{"formula": "2H delafossite CuCrO2", "xc": "r2SCAN+U", "bulk modulus [GPa]": 174, "experiment": "CuCrO2 (R-3m): bulk modulus 156.7 GPa (powder, high-pressure X-ray diffraction)"}
{"formula": "B3 Ta1 W1", "sg": "Cmcm", "xc": "PBE", "bulk modulus [GPa]": 319}
{"formula": "C3 Cr1 V2", "sg": "P63/mmc", "xc": "PBE", "bulk modulus [GPa]": 313}
{"formula": "Fe1 O3 Sc1", "sg": "Pnma", "xc": "r2SCAN+U", "bulk modulus [GPa]": 198}